{"compound": "InAl4N2As3", "space_group": "I-4m2", "method": "DFT (PBEsol)", "bulk modulus [GPa]": 95}
{"compound": "Sr2ZrAu3Sb4", "space_group": "P-4m2", "system": "on the lattice of Sr2ZrPd3Sb4", "method": "MACE-MPA-0 (machine-learned potential)", "bulk modulus [GPa]": 93}
{"compound": "Pd5Ni5Fe2", "space_group": "Pmm2, no. 25", "system": "ordering with Pmm2 symmetry, 67% of pairs unlike", "method": "PET-OMat-S (machine-learned potential)", "bulk modulus [GPa]": 144}
{"compound": "Al2Pt4MnCr", "space_group": "P4/mmm, no. 123", "method": "DFT (PBEsol)", "remark": "not the ground state", "bulk modulus [GPa]": 204}
{"compound": "Cu3N", "space_group": "Pm-3m, no. 221", "method": "DFT-LDA", "bulk modulus [GPa]": 143, "measured": "bulk modulus = 114 GPa (powder, synchrotron X-ray diffraction in a diamond anvil cell)"}
{"compound": "Hg2Mg2SSe3", "space_group": "P3m1, no. 156", "method": "MACE-MPA-0 (machine-learned potential)", "bulk modulus [GPa]": 42}
{"compound": "Ni7Zr", "space_group": "P-6m2, no. 187", "method": "MACE-MPA-0 (machine-learned potential)", "bulk modulus [GPa]": 178}
{"compound": "RhCa8", "space_group": "Fm-3m, no. 225", "method": "HISS", "bulk modulus [GPa]": 18}
{"compound": "PtGe3SSe3", "space_group": "Cm, no. 8", "method": "PET-OMat-S (machine-learned potential)", "bulk modulus [GPa]": 14}
{"compound": "U2Rh2Ga", "space_group": "P4/mbm", "method": "PET-OMat-S (machine-learned potential)", "bulk modulus [GPa]": 128}
{"compound": "PbSn3Au2Sr3", "space_group": "P1, no. 1", "system": "ordering with P1 symmetry, 50% of pairs unlike", "method": "PET-OMAD-S (machine-learned potential)", "bulk modulus [GPa]": 44}
{"compound": "SnIn2Rh2", "space_group": "P-3m1, no. 164", "method": "DFT (PBEsol)", "bulk modulus [GPa]": 137}
{"compound": "AuPt5", "space_group": "C2/m", "system": "at 16 GPa", "method": "MACE-MPA-0 (machine-learned potential)", "bulk modulus [GPa]": 306}
{"compound": "WSTe", "space_group": "F-43m, no. 216", "method": "SevenNet-0 (machine-learned potential)", "bulk modulus [GPa]": 35}
{"compound": "Sn4InAu2", "space_group": "R-3m, no. 166", "method": "PET-OMAD-S (machine-learned potential)", "bulk modulus [GPa]": 60}
{"compound": "Au3Cu2Sb", "space_group": "Cmmm, no. 65", "method": "DFT (PBEsol)", "bulk modulus [GPa]": 136}
{"compound": "PbAl2MgO6", "space_group": "R3, no. 146", "method": "MACE-MPA-0 (machine-learned potential)", "bulk modulus [GPa]": 162}
{"compound": "NbTlF8", "space_group": "Amm2, no. 38", "method": "SevenNet-0 (machine-learned potential)", "bulk modulus [GPa]": 32}
{"compound": "CuYTe2", "space_group": "P-3m1, no. 164", "method": "AM05+U", "bulk modulus [GPa]": 58}
{"compound": "CdCu2SiTe4", "space_group": "Aem2, no. 39", "method": "PET-MAD-S 1.6 (machine-learned potential)", "bulk modulus [GPa]": 49}
{"compound": "C4H5NO4Se", "space_group": "P-1, no. 2", "method": "MACE-MPA-0+D3(BJ) (machine-learned potential)", "bulk modulus [GPa]": 15}
{"compound": "Ag2Y3La", "space_group": "P4/mmm, no. 123", "method": "SevenNet-l3i5 (machine-learned potential)", "bulk modulus [GPa]": 47}
{"compound": "Al4Pd5Lu", "space_group": "P4/mmm, no. 123", "method": "DFT (PBEsol)", "bulk modulus [GPa]": 153}
{"compound": "PbHgLa", "space_group": "P6_3mc, no. 186", "method": "HSE06 hybrid DFT", "bulk modulus [GPa]": 51}
{"compound": "Al6Ba4O12Te", "space_group": "I-43m, no. 217", "method": "MACE-MPA-0 (machine-learned potential)", "bulk modulus [GPa]": 82}
{"compound": "Ga2MgSe4", "space_group": "P-42m, no. 111", "method": "DFT (PBEsol)", "bulk modulus [GPa]": 41}
{"compound": "AuF2", "space_group": "Cmce, no. 64", "method": "rVV10", "bulk modulus [GPa]": 44}
{"compound": "Ni5PdCo", "space_group": "Imm2, no. 44", "method": "PET-OMat-S (machine-learned potential)", "bulk modulus [GPa]": 185}
{"compound": "Co2Ni3Mo", "space_group": "P-6m2, no. 187", "method": "MACE-MPA-0 (machine-learned potential)", "bulk modulus [GPa]": 217}
{"compound": "CdZnAg2Pd4", "space_group": "P4/mmm, no. 123", "method": "DFT (PBEsol)", "bulk modulus [GPa]": 152}
{"compound": "Au5Mo", "space_group": "Cmmm, no. 65", "system": "at the lattice parameters of MoRh5", "method": "SevenNet-l3i5 (machine-learned potential)", "bulk modulus [GPa]": 320}
{"compound": "KIrSe2", "space_group": "R-3m", "method": "MACE-MPA-0 (machine-learned potential)", "bulk modulus [GPa]": 62}